Calculated properties

As measured, ZnS (F-43m) has a longitudinal speed of sound of 5.31 km/s (sphalerite), a transverse speed of sound of 2.776 km/s (295 K, Voigt-Reuss-Hill average of measured elastic constants) and a Debye temperature of 315 K (cubic, 300 K).
Q: What does optB86b-vdW give for zinc-blende ZnS (F-43m)?
A: The longitudinal speed of sound is 5.36 km/s, the transverse speed of sound is 2.83 km/s and the Debye temperature is 345 K.

Experiment gives FeSe (P4/nmm) a Debye temperature of 210 K (calorimetric, specific heat).
Q: What does vdW-DF-cx give for beta-FeSe (P4/nmm, #129)?
A: The longitudinal speed of sound is 3.40 km/s, the transverse speed of sound is 2.05 km/s and the Debye temperature is 240 K.

In experiments on MgAl2O4 (Fd-3m), the longitudinal speed of sound is 9.93 km/s (spinel, isotropic polycrystalline average), the transverse speed of sound is 5.504 km/s (spinel, single crystal, 298 K, Hill average from single-crystal elastic constants, ultrasonic pulse) and the Debye temperature is 863 K (298 K, from elastic constants).
Task: estimate the revPBE+D3 result for MgAl2O4 spinel (Fd-3m).
Answer: longitudinal speed of sound 9.46 km/s, transverse speed of sound 5.23 km/s and Debye temperature 805 K

When RbOs2O6 (Fd-3m) is measured, the Debye temperature is 186 K (β-pyrochlore).
Q: What does r2SCAN+D3 give for RbOs2O6 beta-pyrochlore?
A: The longitudinal speed of sound is 5.88 km/s, the transverse speed of sound is 3.43 km/s and the Debye temperature is 466 K.

In the lab, AlAs (F-43m) shows a longitudinal speed of sound of 5.7 km/s (approximate, derived from GaAs/AlAs superlattice line frequencies with elastic model, along growth axis, Raman folded acoustic phonons) and a Debye temperature of 417 K (cubic, 300 K).
Q: What does PBE give for zinc-blende AlAs (F-43m)?
A: The longitudinal speed of sound is 5.79 km/s, the transverse speed of sound is 3.33 km/s and the Debye temperature is 382 K.

In the lab, CdO (Fm-3m) shows a Debye temperature of 255 K (NaCl type, 298 K, diffraction, X-ray Debye-Waller factors).
Task: estimate the BEEF-vdW result for rock-salt CdO.
Answer: longitudinal speed of sound 4.85 km/s, transverse speed of sound 2.43 km/s and Debye temperature 338 K

Experimentally, In4Se3 (Pnnm) has a longitudinal speed of sound of 3.15 km/s (polycrystal, ultrasonic measurement), a transverse speed of sound of 1.81 km/s (polycrystal, ultrasonic measurement) and a Debye temperature of 198 K (from elastic constants, ultrasonic pulse-echo).
Task: estimate the r2SCAN+D3 result for In4Se3 (Pnnm).
Answer: longitudinal speed of sound 3.09 km/s, transverse speed of sound 1.75 km/s and Debye temperature 189 K

Experiment gives YCo3B2 (P6/mmm) a Debye temperature of 573 K (calorimetric, specific heat).
Q: What does r2SCAN+D3 give for YCo3B2 (P6/mmm)?
A: The longitudinal speed of sound is 7.35 km/s, the transverse speed of sound is 4.38 km/s and the Debye temperature is 656 K.

Experimentally, Ba4Ag3Ge20 (Pm-3n) has a Debye temperature of 231 K (type-I clathrate, diffraction, powder XRD ADPs).
Q: What does PBEsol give for Ba4Ag3Ge20 (Pm-3n)?
A: The longitudinal speed of sound is 3.90 km/s, the transverse speed of sound is 1.97 km/s and the Debye temperature is 229 K.

Experimentally, TiRh (phase not stated) has a Debye temperature of 383 K (calorimetric).
Q: What does BEEF-vdW give for tetragonal TiRh?
A: The longitudinal speed of sound is 5.46 km/s, the transverse speed of sound is 2.39 km/s and the Debye temperature is 325 K.

In experiments on MgO (Fm-3m), the longitudinal speed of sound is 9.7 km/s (rock salt, polycrystal), the transverse speed of sound is 6.05 km/s (periclase, 298 K, isotropic aggregate (VRH)) and the Debye temperature is 946 K (limit as T approaches 0 K).
Q: What does r2SCAN+D3 give for MgO?
A: The longitudinal speed of sound is 9.93 km/s, the transverse speed of sound is 6.21 km/s and the Debye temperature is 972 K.

As measured, Mg2Si (Fm-3m) has a Debye temperature of 578 K (from elastic constants, from measured elastic constants).
Task: estimate the r2SCAN result for cubic Mg2Si (Fm-3m, #225).
Answer: longitudinal speed of sound 7.98 km/s, transverse speed of sound 5.07 km/s and Debye temperature 601 K

Task: estimate the LDA result for spinel CuV2S4.
Answer: longitudinal speed of sound 6.28 km/s, transverse speed of sound 3.11 km/s and Debye temperature 417 K

In experiments on LaV2Al20 (Fd-3m), the Debye temperature is 430 K (CeCr2Al20-type cubic, powder, calorimetric, heat capacity).
Q: What does rev-vdW-DF2 give for cubic LaV2Al20 (Fd-3m, #227)?
A: The longitudinal speed of sound is 7.07 km/s, the transverse speed of sound is 4.21 km/s and the Debye temperature is 542 K.

Experiment gives FeSi (P213) a Debye temperature of 690 K (from elastic constants, ultrasonic elastic constants).
Q: What does optB86b-vdW give for ε-FeSi (P213, #198)?
A: The longitudinal speed of sound is 8.05 km/s, the transverse speed of sound is 4.75 km/s and the Debye temperature is 706 K.

Experiment gives Ti2GeC (P63/mmc) a Debye temperature of 625 K (211 MAX phase, calorimetric).
Task: estimate the vdW-DF3-opt2 result for Ti2GeC MAX phase (P63/mmc).
Answer: longitudinal speed of sound 7.40 km/s, transverse speed of sound 4.42 km/s and Debye temperature 615 K